Calculated properties

formula & symmetry & system & method & result & observed \\
\hline
trigonal PbGeSi₄ & P3m1, no. 156 & - & r²SCAN & formation enthalpy 0.22 eV atom⁻¹ & - \\
orthorhombic In₄GaP₄Bi & Imm2, no. 44 & - & PET-OMat-S (machine-learned potential) & formation enthalpy -0.16 eV atom⁻¹ & - \\
orthorhombic Ni₂PdPt & Cmmm, no. 65 & - & PBEsol & atomic volume 12.7 Å3/atom & - \\
Ba2MgSeO6 & Fm-3m & on the lattice of Ba2MgTeO6 & r²SCAN & average nearest-neighbor distance ⟨d_NN⟩ 2.094 Å; mean distance between the selenium site and the 6 closest atoms 1.854 Å & - \\
tetragonal AlCuV & I4mm, no. 107 & - & PBEsol & c13 140.2 GPa; c33 187.0 GPa; c44 137.1 GPa; isotropically averaged Drude plasma energy 3.585 eV; ω_p (basal plane) 3.885 eV; ħω_p,c 2.894 eV & - \\
InGe & P4/mmm & - & HISS & lowest optical phonon frequency at Γ (imaginary shown as negative) 67.94 1/cm & - \\
tetragonal Cu₂AgTa & P4/mmm, no. 123 & - & PET-OMat-S (machine-learned potential) & B_0 138 GPa & - \\
monoclinic MgGeN₂O₈ & C2/m, no. 12 & - & r²SCAN & lowest optical phonon frequency at Γ (imaginary shown as negative) -288.8 1/cm; mean clamped-ion dielectric constant 3.659; zero-frequency electronic refractive index (directional average) 1.913 & - \\
orthorhombic Pt₃CoRu₂V₂ & Fmmm, no. 69 & - & SevenNet-l3i5 (machine-learned potential) & atomic volume 13.9 Å3/atom & - \\
tetragonal vanadium(V) fluoride & P4/n, no. 85 & at 6 GPa & SevenNet-l3i5+D3(BJ) (machine-learned potential) & atomic volume 11.2 Å3/atom & VF5 (Pnma) at ambient pressure: volume 14.16 Å³/atom (diffraction) \\
tetragonal AlCu₂BS₄ & I4̄, no. 82 & +1.6% biaxial strain in the (001) plane & HSE06 & unit-cell parameter a 5.250 Å; cell length c 9.633 Å; ρ_calc 3.666 g/cm3; average nearest-neighbor distance ⟨d_NN⟩ 2.083 Å; shortest Cu nearest-neighbour distance 2.305 Å; longest Cu–neighbour distance in the first coordination sphere 2.380 Å & - \\
tetragonal copper(II) oxide & P4₂/mmc, no. 131 & +4.5% biaxial strain in the (100) plane & vdW-DF3-opt2 & lowest optical phonon frequency at Γ (imaginary shown as negative) 164.9 1/cm & - \\